HgGaSbS (R3m) by HSE06 hybrid DFT -> cell volume per atom 27.5 Å^3/atom
Ta7Mo (Pmmm) by GGA-PBEsol -> cell volume per atom 17.3 Å^3/atom
Sc2Pd6B (Fm-3m) by r2SCAN meta-GGA -> cell volume per atom 15.0 Å^3/atom
Ag7Pb3 (C2/m), under an applied pressure of 5 GPa by SevenNet-l3i5 (machine-learned potential) -> cell volume per atom 20.1 Å^3/atom
Au6InO8 (Fm-3m) by MACE-MPA-0 (machine-learned potential) -> cell volume per atom 17.0 Å^3/atom
Sr2NH (strontium nitride hydride) (Fd-3m) by HSE06 hybrid DFT -> cell volume per atom 19.7 Å^3/atom
InSeBr (indium selenobromide) (P63mc) by PBEsol+D3 -> cell volume per atom 27.0 Å^3/atom
Au3Cu2 (P-3m1), under uniaxial strain of +3.6% in the [11-20] direction by EAM (force field) -> cell volume per atom 16.0 Å^3/atom
CrMn2Pt (Fm-3m) by MS-PBEl (remark: doubtful) -> cell volume per atom 14.4 Å^3/atom
Co3Pt2 (P-3m1), +1.5% biaxial strain in the (0001) plane by SOGGA11 -> cell volume per atom 13.5 Å^3/atom
Cd5MgSe4Te2 (P3m1) by SOGGA -> cell volume per atom 29.5 Å^3/atom
ScOF (Pmmn) by rev-vdW-DF2 -> cell volume per atom 11.8 Å^3/atom; vs experiment: ScOF (P21/c): volume = 11.46 Å³/atom (diffraction)
CrGa2Sb2 (Ibam) by SevenNet-0 (machine-learned potential) -> cell volume per atom 20.5 Å^3/atom
NbNi3 (Pmmn), -2% uniaxial strain along [100] by GGA-PBEsol -> cell volume per atom 11.8 Å^3/atom; vs experiment: unstrained NbNi3 (Pmmn): volume = 12.44 Å³/atom (diffraction)
Ca2Al2Se3Te2 (P-3m1) by vdW-DF -> cell volume per atom 31.1 Å^3/atom
D019 Fe3Ga, under uniaxial strain of -2% in the [0001] direction by GGA-PBEsol -> cell volume per atom 11.4 Å^3/atom; vs experiment: unstrained Fe3Ga (Pm-3m): volume = 12.67 Å³/atom (diffraction)
MnCr2GeS6 (R3), R3-ordered, unlike-pair fraction 100% by GGA-PBEsol -> cell volume per atom 16.2 Å^3/atom
H4MnO2Cl2 (C2/m) by GGA-PBEsol (remark: not the ground state) -> cell volume per atom 12.6 Å^3/atom; vs experiment: volume = 13.22 Å³/atom (diffraction)
S2As2O9 (P21/c), under an applied pressure of 0.5 GPa by r2SCAN+D3(BJ)+SOC -> cell volume per atom 13.4 Å^3/atom; vs experiment: S2As2O9 (P21/c) at ambient pressure: volume = 14.13 Å³/atom (diffraction)
AgGaO2 (silver gallate) (Pna21), (100) plane strained biaxially by +0.5% by GGA-PBEsol -> cell volume per atom 13.4 Å^3/atom; vs experiment: unstrained AgGaO2 (Pna21): volume = 13.59 Å³/atom (293 K, diffraction)
MoCu3Se4 (P-43m) by r2SCAN meta-GGA -> cell volume per atom 22.0 Å^3/atom
MnGeSe4 (P2/m), opposite spins on successive (010) layers by rev-vdW-DF2 -> cell volume per atom 21.7 Å^3/atom
ordered In4.5Ga0.5Pb (P4/mmm), (010) plane strained biaxially by +1.5% by PET-OMat-S (machine-learned potential) -> cell volume per atom 27.6 Å^3/atom
Cu5S (C2/m) by WC -> cell volume per atom 12.0 Å^3/atom